DFT results

Compound	Symmetry	Case	Functional	Remark	Result	measured
wurtzite zinc(II) selenide	-	-	DFT (PBE)	-	mass density 5.066 g/cm³; ⟨dNN⟩ 2.485 Å; lattice constant a 4.052 Å; c-axis lattice parameter 6.656 Å; Se-site bond length averaged over the 4 nearest neighbours 2.486 Å	density 5.266 g/cm³ (wurtzite), a = 4.01, c = 6.54 Å (wurtzite)
iron phosphorus trisulfide	C2/m	ε_biax = -1.2% in the (001) plane	rev-vdW-DF2	not the ground state	largest atomic spin magnetic moment 3.081 Bohr magnetons; strain energy per atom 2.874 meV per atom; mean in-plane stress σ∥ (positive = tensile) -1.935 GPa	unstrained FePS3 (monoclinic layered, C2/m): ordered moment 4.52 μB (single crystal, for Fe, 2 K, single-crystal neutron diffraction)
Janus SnSSe	P3m1	+1.2% strain applied along the [112̄0] axis	PET-MAD-S 1.6+D3(BJ) (machine-learned potential)	-	mean atomic volume 25 Å3/atom	-
PbSi₄C₃Ge₂	R3m	8 GPa	GFN1-xTB (tight binding)	-	density of states within about 0.2 eV of the Fermi energy 0.158 states/eV per atom	-
GaAlS₃	R32	-	r2SCAN meta-GGA	-	electron effective mass m* 0.46 m0	-
KNbS2	P63/mmc	-	DFT (PBEsol)	without LO-TO splitting	ω_max(Γ) 414 cm⁻¹	-
ordered Ga₀.₅Al₀.₅Sb	Cm	ε_biax = +2% in the (001) plane	DFT-LDA	-	calculated VBM–CBM gap 0.0 eV	-
cubic double perovskite strontium magnesium tungstate	-	-	DFT (PBEsol)	-	mean atomic volume 12 Å3/atom	-
PTO	R3m	-	GW (G0W0@PBE)	-	calculated VBM–CBM gap 3.9 eV	-
Mg₆WSeO₁₂	R3̄	-	DFT (PBEsol)	-	mean atomic volume 11 Å3/atom	-
CaFeNbO₅	Cc	-	PBE+U	-	net magnetization 0.0 μB/atom	-
diindium pentatelluride	I4/m	-	PBE+D3(BJ)	-	mean atomic volume 34 Å3/atom	In2Te5 (C2/c): volume 35.19 Å³/atom (diffraction)